Simulation summary

PBEsol predicts that tetragonal CaWO₄ (+2% (100) biaxial strain) has an energy relative to the unstrained cell of 3.118 meV/atom and a mean in-plane stress, positive in tension of 2.209 GPa.
SCAN+rVV10 predicts that chrysene (C₁₈H₁₂) has a hole mass (harmonic mean over directions) of 1.959 m_e.
HSE06+D3(BJ) predicts that 2H-TaSe₂ [P6₃/mmc, hexagonal] (+2.4% uniaxial deformation along [11̄00], cell otherwise fixed) has a density of states within about 0.2 eV of the Fermi level of 0.645 states/eV per atom, an energy relative to the unstrained cell of 6.515 meV/atom and a uniaxial stress, positive in tension of 4.185 GPa.
HSE06+D3(BJ) gives ZnHg₃P₈ [C2/m, monoclinic] (+0.75% (100) biaxial strain) (remark: doubtful: a label or description may not fit the structure that was computed) a density of states within about 0.4 eV of the Fermi level of 0.131 states/eV per atom.
r²SCAN gives Sr2Pt6Sn [C2/m] (on the lattice of Sr2Ni6Sn) a density of states within about 0.2 eV of the Fermi level of 0.281 states/eV per atom.
HSE12 predicts that Sr₂RuFeSe₆ [C2/m, monoclinic] (remark: not the ground state) has a calculated band gap of 0.00 eV.
LDA predicts that CdInSbTe [R3m, rhombohedral] has a volume of 33.0 Å³ per atom.
HSE06 predicts that SbGa₄NAs₄ [R3m, rhombohedral] has a calculated band gap of 0.42 eV.
PBEsol predicts that Ru₆CoAu [Pm3̄, cubic] (remark: doubtful) has a net magnetic moment of 0.16 μB per atom.
PBEsol predicts that AuSeO₃ [P2₁/m, monoclinic] has a mean distance from the Au site to its first shell of neighbours of 2.437 Å.
As measured, Cd0.5Zn0.5S0.5Se0.5 (wurtzite, P63mc) has a band gap of 2.43 eV (film, 300 K, optical transmission). HSE06 predicts that CdZnSSe [R3m] has a calculated smallest direct gap of 1.800 eV.
HISS gives Nb₃Zr₂W₃ [Immm, orthorhombic] (cell parameters taken from Nb₃V₂W₃) a calculated band gap of 0.00 eV.
HSE12s gives B₄PAsSb₂ [Pmm2, orthorhombic] a calculated smallest direct gap of 0.826 eV.
HSE06+D3 gives monoclinic benzene (C₆H₆) (0.5 GPa) (remark: doubtful: two programs disagree under rVV10) a lattice constant a of 5.533 Å, a lattice constant c of 7.703 Å and a change in volume of -4.821 %.
PBEsol+U predicts that Rb3MnO4 [I-42m] (on the lattice of K3MnO4) has a largest spin moment on one atom of 1.860 μB.
r²SCAN gives Ga2Al4P3As3 [Pm] a lattice constant a of 6.817 Å, a lattice constant b of 3.938 Å, a lattice constant c of 9.648 Å, a density of 3.623 g/cm³, a mean distance to the nearest neighbour of 2.388 Å and a β of the conventional cell of 90.04 °.
r²SCAN gives Ir₃Se₂Te₄ [C2/m, monoclinic] (+1.5% uniaxial deformation along [100], cell otherwise fixed) a density of states within about 0.2 eV of the Fermi level of 0.180 states/eV per atom, an energy relative to the unstrained cell of 3.521 meV/atom and a uniaxial stress, positive in tension of 3.278 GPa.
r²SCAN predicts that full-Heusler FeCo₂Ge (-3% (110) biaxial strain) has a largest spin moment on one atom of 3.081 μB, an energy relative to the unstrained cell of 29.79 meV/atom and a mean in-plane stress, positive in tension of -14.64 GPa.
GAM predicts that CaFeOTe [Cmcm] has a largest spin moment on one atom of 3.374 μB.
PBEsol gives BaIrPbO6 [P312] (remark: doubtful) a volume of 16.4 Å³ per atom.
PBEsol predicts that InAl₃N₂Sb₂ [Cmm2, orthorhombic] has a density of 5.005 g/cm³, a mean distance to the nearest neighbour of 2.175 Å, a lattice constant a of 6.317 Å, a lattice constant b of 8.426 Å, a lattice constant c of 5.824 Å and a mean distance from the Sb site to its 4 nearest neighbours of 2.826 Å.
PBEsol gives Co₅Pt₂Pd [R3m, rhombohedral] (opposite spins on successive (112̄0) layers) a density of 13.34 g/cm³ and a mean distance to the nearest neighbour of 2.439 Å.
LDA predicts that LaCrB₄ [Cmmm, orthorhombic] (remark: doubtful: it includes the strain energy of another functional's geometry) has a formation energy of -0.47 eV per atom.
In experiments on Y5Sn3 (P63/mcm), the formation enthalpy is -582.4 kJ/mol, or -0.7545 eV/atom (calorimetry). LAK predicts that Y₅Sn₃ [P6₃/mcm, hexagonal] (remark: doubtful: it includes the strain energy of another functional's geometry) has a formation energy of -0.76 eV per atom.